{"formula": "Ta5W2VC8", "sg": "Cm", "xc": "rMS-RPBEl", "density of states within about 0.4 eV of the Fermi level [states/eV per atom]": 0.343}
{"formula": "argutite (germanium dioxide)", "xc": "rigid-ion Morse (force field)", "volume [Å³ per atom]": 9, "experiment": "volume = 9.23 Å³/atom (diffraction)"}
{"formula": "NaSrBi", "sg": "P-62m", "xc": "GW (G0W0@PBE)", "computed band gap [eV]": 0.7}
{"formula": "In6Sn", "sg": "R-3", "xc": "r2SCAN-L", "remark": "doubtful", "density of states within about 0.4 eV of the Fermi level [states/eV per atom]": 0.513}
{"formula": "Sr2HfPtO6", "sg": "C2/m", "case": "neutral platinum on the strontium site (PtSr), 30-atom supercell, referenced to the pure elements", "xc": "SevenNet-0 (machine-learned potential)", "formation energy [eV]": 7.4}
{"formula": "SnGeSSe", "sg": "Pmmn", "case": "(100) surface plane, 6.0 Å thick layer", "xc": "PBEsol", "mean distance to the nearest neighbour [Å]": 2.681, "distance between the film's outermost nuclei [Å]": 4.067, "shortest distance between two atoms [Å]": 2.614}
{"formula": "RuIrCuAl", "sg": "P4mm", "case": "(110) surface, 6.1 Å film", "xc": "r2SCAN+D3(BJ)", "density of states within about 0.2 eV of the Fermi level [states/eV per atom]": 0.928}
{"formula": "La2CrGa6", "sg": "Fm-3m", "case": "neutral lanthanum vacancy (VLa), periodic cell with 36 atoms", "xc": "PBEsol", "remark": "not the ground state", "density of states within about 0.4 eV of the Fermi level [states/eV per atom]": 0.524, "spin polarisation near the Fermi level [%]": 19.04}
{"formula": "Cd8ZrTi3O16", "sg": "P2", "xc": "LDA", "remark": "doubtful: it includes the strain energy of another functional's geometry", "energy of mixing from Cd2TiO4 and Cd2ZrO4 in the P4322 structure [meV/atom]": 2.977}
{"formula": "Ti2Pt2S3Se5", "sg": "Pm", "case": "substitutional chlorine impurity at the sulfur site (ClS) (site 3 of 3), 16.7% Cl doping", "xc": "rVV10", "density of states within about 0.4 eV of the Fermi level [states/eV per atom]": 0.447}
{"formula": "ZrCo4Au", "sg": "F-43m", "case": "neutral zirconium vacancy (VZr), periodic cell with 24 atoms", "xc": "PBEsol+DMFT", "largest lasting moment of a d shell in the paramagnet [μB]": 0.949, "largest instantaneous moment of a d shell [μB]": 1.639}
{"formula": "La2In", "sg": "Pnma", "case": "(001) surface plane, 9.8 Å thick layer", "xc": "BLYP", "work function [eV]": 2.3}
{"formula": "ScHfAu4", "sg": "P4/mmm", "xc": "OFR2", "density of states within about 0.2 eV of the Fermi level [states/eV per atom]": 0.266}
{"formula": "double perovskite Ca2ScSbO6", "xc": "HSE06", "lattice constant a [Å]": 5.488, "lattice constant b [Å]": 5.635, "lattice constant c [Å]": 9.575, "density [g/cm³]": 4.692, "mean distance to the nearest neighbour [Å]": 2.063, "β of the conventional cell [°]": 125.0, "experiment": "a = 5.509, b = 5.623 Å (powder, 295 K, X-ray Rietveld refinement in P21/n, on the paper's own axes)"}
{"formula": "Ba3LiZn2Cd3Ga6", "sg": "C2", "xc": "PBEsol", "computed band gap [eV]": 0.0}
{"formula": "MoPt6Pd", "sg": "P4/mmm", "case": "neutral molybdenum vacancy (VMo), 32-atom supercell, referenced to the pure elements", "xc": "r2SCAN", "remark": "doubtful", "formation energy [eV]": 1.5}